Calculated properties

TASK gives cubic lithium hexahydridoplatinate(IV) (Li₂PtH₆) [Fm3̄m] (+1% axial strain in the [110] direction) a calculated band gap of 3.9 eV. DFT (r2SCAN) predicts that Nb2Ga3 [Cmcm] has a density of states N(E) averaged over approximately E_F ± 0.2 eV of 0.436 states/eV per atom. BEEF-vdW predicts that hexagonal boron monosulfide (BS) [P6₃mc] (remark: doubtful) has an average Fermi velocity of 6.702 10⁵ m/s. DFT (r2SCAN) predicts that trigonal SrGe₂Te₃ [P3̄m1] has a ΔE_f of -0.6 eV atom⁻¹. PET-OMat-S+D3(BJ) (machine-learned potential) gives orthorhombic zinc(II) chloride (ZnCl₂) [Pnnm] a V/N of 21 Å^3/atom. When ZnCl2 (P21/c) is measured, the volume is 25.10 Å³/atom (diffraction). PET-OMAD-S (machine-learned potential) predicts that rhombohedral MgCuCl₃ [R3̄] has a single-crystal elastic constant C44 of 1.37 GPa and a Poisson's ratio from the Hill-averaged bulk and shear moduli of 0.314. vdW-DF-cx gives monoclinic B₄N₂PSb [Cm] a density of states N(E) averaged over approximately E_F ± 0.2 eV of 0.144 states/eV per atom. DFT (r2SCAN) predicts that tetragonal KAlTe₂ [P4₂/m] has a theoretical density of 2.750 g/cm^3, an avg. NN distance r_NN of 2.850 Å, a cell parameter a of 7.841 Å, a c lattice constant of 6.312 Å and a minimum pair distance r_min around Al sites of 2.628 Å. DFT (PBEsol) gives rhombohedral CrV₂MoO₆ [R3] a magnetization M of 0.1 μB per atom. LAK gives tetragonal Mn₂PtIn₃ [P4/mmm] (remark: doubtful: it includes the strain energy of another functional's geometry) a ΔE_f of -0.1 eV atom⁻¹. hybrid DFT (HSE06) gives ZrCoNiCu [Pmmm] a bulk modulus of 174 GPa. PET-MAD-S 1.6 (machine-learned potential) gives hexagonal Y₃RuSn₃Ge₂ [P6̄2m] a G_VRH of 28.60 GPa, a modulus of elasticity (Hill average) of 76.57 GPa, a single-crystal elastic constant C11 of 103.3 GPa, a single-crystal elastic constant C12 of 75.17 GPa, a single-crystal elastic constant C13 of 48.74 GPa and a single-crystal elastic constant C33 of 163.9 GPa. OFR2 predicts that Ta2W3Ti2 [R-3m] has a V/N of 16 Å^3/atom. SevenNet-0 (machine-learned potential) predicts that triclinic Cu₂HPTe₄ [P1] has a G_VRH of 7.14 GPa, a modulus of elasticity (Hill average) of 19.82 GPa, a Poisson's ratio from the Hill-averaged bulk and shear moduli of 0.388, an aggregate compressional wave velocity V_P of 2.654 km s⁻¹, an aggregate shear-wave velocity V_S of 1.134 km s⁻¹ and a Θ_D (elastic) of 130.4 K. DFT (PBEsol) predicts that tetragonal Ti₂Fe₂RhPdAl₂ [P4̄m2] has a ΔE_f of -0.7 eV atom⁻¹. DFT (PBEsol) predicts that hexagonal triiron tetraselenide (Fe₃Se₄) [P6₃/m] has a theoretical density of 6.666 g/cm^3, an avg. NN distance r_NN of 2.364 Å, a cell parameter a of 8.797 Å, a c lattice constant of 3.594 Å and a Fe-site bond length averaged over the 6 nearest neighbours of 2.425 Å. In the lab, Fe3Se4 (monoclinic, pseudo NiAs type, C2/m) shows a density of 6.52 g/cm³ (powder, 293 K, X-ray density from cell, neutron diffraction). PET-MAD-S 1.6 (machine-learned potential) predicts that hexagonal Zr₄PbCdC₂ [P6̄m2] has a lowest zone-center optical phonon frequency (negative if imaginary) of 47.22 cm-1. hybrid DFT (HSE06) predicts that monoclinic InGaB₄As₆ [Cm] has a calculated band gap of 0.9 eV. DFT (PBEsol) predicts that cubic potassium metaniobate (KNbO₃) [Pm3̄m] (at 8 gigapascals) (remark: doubtful) has a hole effective mass (harmonic mean over directions) of 1.399 m_e. rMGGAC predicts that MoW3Se7Te [P3m1] has a calculated band gap of 0.9 eV. DFT (PBEsol) gives orthorhombic Co₈InGaAl₆ [Fmmm] a density of states N(E) averaged over approximately E_F ± 0.4 eV of 0.573 states/eV per atom. MS-B86bl gives V3W5 [Im-3m] (+2.4% uniaxial strain along [111], other dimensions held) a calculated band gap of 0.0 eV. MACE-MPA-0 (machine-learned potential) gives tetragonal CaCuTe₂ [P4/mmm] a ΔE_f of -0.6 eV atom⁻¹. hybrid DFT (HSE06) gives cubic MnRhCoGe [F4̄3m] a V/N of 13 Å^3/atom.